First-principles data

| formula | symmetry | system | experimental value | method | result |
|---|---|---|---|---|---|
| C₃H₉ISn | P2₁/m | - | - | optB88-vdW | theoretical smallest direct gap 3.923 eV |
| ScFeO₃ | R3̄c | - | - | DFT-HSE06 | net moment 0.20 μB per atom |
| double perovskite Sr₂CrSbO₆ | C2/m | parallel spins | Sr2CrSbO6 (C2/m): b = 5.578 Å (295 K, X-ray and neutron powder diffraction, on the paper's own axes) | DFT-PBEsol | lattice constant a 9.620 Å; lattice constant b 5.546 Å; lattice constant c 5.610 Å; density 6.073 g/cm³; mean distance to the nearest neighbour 2.084 Å |
| CsVN2 | Fd-3m | - | - | DFT-PBEsol | bulk modulus 113 GPa |
| BaCo₆As₂ | P4/mmm | - | - | BLYP | net moment 1.05 μB per atom |
| C₆H₂I₂N₂O | P2₁2₁2₁ | - | - | TASK | theoretical smallest direct gap 2.118 eV |
| Fe₇Ge | Fm3̄m | with the lattice vectors of Ni₇Ge | - | PBEsol+DMFT | largest lasting moment of a d shell in the paramagnet 1.033 μB; largest instantaneous moment of a d shell 2.033 μB; mass enhancement of the quasiparticles 2.529 |
| InGa₃Al₃P₇ | R3m | - | - | DFT-PBEsol | volume 21.0 Å³ per atom |